1. orthorhombic GaDy₄SbS₉ [Aea2, orthorhombic]: r²SCANh (remark: 4f levels left out) calculated band-gap energy 3.2 eV; vs lab value: band gap 2.58 eV (orthorhombic)
2. CaO: HSE06+D3 calculated Eg (direct) 5.72 eV; vs lab value: smallest direct gap 6.88 eV (NaCl structure, 2 K, at X)
3. trigonal CsTa₃O₁₂Se₂ [P3̄m1, trigonal]: GGA-PBEsol atomic volume 16 A^3/atom; vs lab value: volume 15.47 Å³/atom (293 K, diffraction)
4. tetragonal Au₂Tm [I4/mmm, tetragonal]: HSEsol atomic volume 19 A^3/atom; vs lab value: volume 19.69 Å³/atom (diffraction)